Computed values

zinc-blende ZnS (F-43m), +2% biaxial strain in the (111) plane / PBEsol / theoretical band gap E_g 1.85 eV [experiment: unstrained ZnS (β, F-43m): band gap 3.6 eV (0 K)]
LiH2N (P42/ncm) / PBE+D3(BJ) / ΔE relative to I-4 23.04 meV atom⁻¹
SnSi5 (P3m1) / PBEsol / bulk modulus B_0 79 GPa
In2Pd3 (R-3m, rhombohedral) / PBE / density 10.21 g/cm3 / mean NN distance 2.733 Å / unit-cell edge length a 4.625 Å / c-axis length 14.46 Å / average first-shell bond length around the Pd site 2.897 Å
TiTeSe4 (Cmmm), at 1.5 GPa / PBEsol / density of states N(E) averaged over approximately E_F ± 0.2 eV 0.309 states/eV per atom
GeHfN4O2Si2 (P1, triclinic) / SevenNet-l3i5+D3(BJ) (machine-learned potential) / mean atomic volume 13.5 Å³/atom
ordered MoS1.25Se0.75 (P3m1, trigonal), (0001) biaxial strain, ε = +2.4% / GFN1-xTB (tight binding) (remark: doubtful: it relaxed to a cell whose proportions differ from the given one's by over 8%) / energy relative to the unstrained structure 11.28 meV atom⁻¹ / average of the two in-plane principal stresses (tension taken as positive) 3.853 GPa
CdS (P6_3mc, hexagonal), under 0.5 GPa pressure / HSE06@PBE / theoretical band gap E_g 1.96 eV [experiment: CdS (zincblende, F-43m) at ambient pressure: band gap 2.4 eV (300 K, direct)]
PbTe2Zn (P-4m2, tetragonal) / rSCAN (remark: doubtful) / m_h* (harmonic average over directions) 0.399 m_e
zinc-blende BP (F-43m, cubic), (001) biaxial strain, ε = +0.8% / PBE (remark: without LO-TO splitting) / highest Γ-point phonon frequency 790 cm⁻¹ [experiment: unstrained BP (zinc blende, F-43m): highest zone-centre phonon 794 cm⁻¹ (300 K, Raman scattering)]
B3Ga2N3P2 (Cm, monoclinic) / r2SCAN / E_form -0.41 eV/atom
ordered InGa0.5Al0.5O3 (P-6m2, hexagonal), ε_[0001] = +2.4%, uniaxial / SevenNet-l3i5 (machine-learned potential) / mean atomic volume 11.7 Å³/atom
F2Mg (P-3m1, trigonal) / PBEsol+D3 / mean atomic volume 11.5 Å³/atom [experiment: F2Mg (P42/mnm): volume 10.87 Å³/atom (diffraction)]
Al8C3Ge3 (C2/m, monoclinic) / SevenNet-0 (machine-learned potential) (remark: doubtful: it relaxed to a cell whose proportions differ from the given one's by over 8%) / lowest zone-centre optic mode frequency (negative when imaginary) 38.83 cm⁻¹
HfSeTe (P-6m2, hexagonal), (0001) biaxial strain, ε = -0.5% / rev-vdW-DF2 (remark: doubtful) / density of states N(E) averaged over approximately E_F ± 0.2 eV 0.354 states/eV per atom
Al3Ni2Ti (P-3m1, trigonal) / PBE / density of states N(E) averaged over approximately E_F ± 0.2 eV 0.825 states/eV per atom
C8HfSi7 (P3m1, trigonal) / HSE06@PBE / theoretical E_g^dir 1.827 eV
GePdPtSi (Pmc2_1, orthorhombic), ε_[001] = +0.8%, uniaxial / r2SCAN / maximum first-shell bond length around platinum 2.957 Å / mean transverse strain ε_trans -0.263 %
Heusler TiFe2Sn (Fm-3m) / r2SCAN / mean atomic volume 13.5 Å³/atom [experiment: volume 14.01 Å³/atom (diffraction)]
CuGaBr4 (P2/m) / PBE+D3(BJ) / mean atomic volume 24.8 Å³/atom
InNbO4 (I-4m2, tetragonal), in the ScNbO4 lattice / PBEsol0 / theoretical E_g^dir 4.623 eV
SSeZr (P3m1, trigonal) / r2SCAN / effective mass of electrons 0.66 m_e
Ta2Nb4C3 (Cm) / MACE-MPA-0 (machine-learned potential) / bulk modulus B_0 250 GPa
N2OTi2 (I4/mmm, tetragonal) / SevenNet-l3i5 (machine-learned potential) / lowest zone-centre optic mode frequency (negative when imaginary) 173.3 cm⁻¹